| Formula | Symmetry | Case | Method | Remark | Result | observed |
|---|---|---|---|---|---|---|
| cubic TiIrBi | F-43m | - | WC | - | elastic constant C44 46.21 GPa; Poisson's ratio (Hill average) 0.357; longitudinal speed of sound in a polycrystal 4.186 km/s; transverse speed of sound in a polycrystal 1.976 km/s; elastic Debye temperature 242.7 K | - |
| tetragonal YHfSb | I4/mmm | - | GAM | - | computed band gap 0.00 eV | - |
| orthorhombic LaSc4P4As | Imm2 | - | DFT-HSE06 | - | computed band gap 0.00 eV | - |
| tetragonal HfZrMoCu | P4mm | - | DFT-r2SCAN | - | resistivity times mean free path, ρλ (in the basal plane) 8.884 10⁻¹⁶ Ω m²; resistivity times mean free path, ρλ (along c) 10.51 10⁻¹⁶ Ω m² | - |
| tetragonal LuSc3S4F4 | I4mm | +2.25% biaxial strain in (110), no Poisson relaxation | DFT-r2SCAN | doubtful | mean electronic relative permittivity 6.910; long-wavelength refractive index (mean over directions) 2.629 | - |
| KSeO2F | P21/m | +1.6% uniaxial strain along [100] | DFT-PBEsol | without LO-TO splitting | top optical phonon 880 cm-1 | - |
| W2IrNi | Pmm2 | - | DFT-PBEsol | - | volume 13.9 Å³/atom | - |
| orthorhombic RhGaS | Pmn2_1 | - | DFT-r2SCAN | - | density 6.981 g/cm³; mean distance to the nearest neighbour 2.344 Å; lattice constant a 2.923 Å; lattice constant b 5.418 Å; lattice constant c 6.150 Å; mean distance from the Rh site to its 8 nearest neighbours 2.566 Å | - |
| ScCoFeGe2 | F222 | - | DFT-HSE06 | - | computed band gap 0.00 eV | - |
| rhombohedral Na3AuSe2 | R-3c | - | MS2 | - | computed band gap 2.37 eV | - |
| orthorhombic carbon dioxide (CO2) | Pna2_1 | - | PET-OMAD-S (machine-learned potential) | - | volume 7.6 Å³/atom | CO2 (Pa-3): volume 14.82 Å³/atom (150 K, diffraction) |
| Cu3AuAg | C2/c | - | BEEF-vdW | doubtful | energy of mixing from Au4Ag and Cu4Ag in the Immm structure -0.145 meV/atom | - |
| tetragonal Zn3WN4 | I-42m | - | DFT (LDA) | - | volume 11.7 Å³/atom | - |
| Sn3C2Ge | Imm2 | - | DFT-HSE06 | - | energy of formation 0.71 eV/atom | - |
| cubic Al3BN4 | P-43m | (110)-plane biaxial strain: +0.5% | DFT (LDA) | - | energy relative to the unstrained cell 0.757 meV/atom; mean in-plane stress, positive in tension 2.665 GPa | - |
| tetragonal CaMgLaAg | P4mm | - | DFT-PBEsol | without LO-TO splitting | top optical phonon 198 cm-1 | - |
| rhombohedral Li7TaO6 | R3 | - | DFT-HSE06 | - | computed band gap 6.09 eV | - |
| tetragonal MgCd4Te5 | I-4m2 | (001)-plane biaxial strain: -1% | DFT-r2SCAN | - | computed smallest direct gap 1.462 eV | - |
| Mg3PtZn3Ge2 | P-62m | - | DFT-PBEsol | - | energy of formation -0.31 eV/atom | - |
| trigonal NaLiBe2As2 | P-3m1 | - | PET-OMat-S (machine-learned potential) | - | elastic constant C44 17.76 GPa; Poisson's ratio (Hill average) 0.200; longitudinal speed of sound in a polycrystal 5.347 km/s; transverse speed of sound in a polycrystal 3.275 km/s; elastic Debye temperature 416.4 K | - |
| trigonal K3H2Cl | P-3m1 | - | SevenNet-0 (machine-learned potential) | - | shear modulus (Hill average) 9.34 GPa; Young's modulus (Hill average) 23.35 GPa; elastic constant C11 28.26 GPa; elastic constant C12 10.23 GPa; elastic constant C13 10.06 GPa; elastic constant C33 23.81 GPa | - |
| Fe2PdAl3 | P-3m1 | - | MS-B86bl | - | energy of formation -0.55 eV/atom | - |
| hexagonal chromium diarsenide (CrAs2) | P-6m2 | - | DFT-PBEsol | - | volume 16.6 Å³/atom | - |
| tetragonal Y2RhSi2 | P4/mbm | - | DFT-PBEsol | - | lowest optical phonon at the zone centre (negative if imaginary) 30.97 cm⁻¹ | - |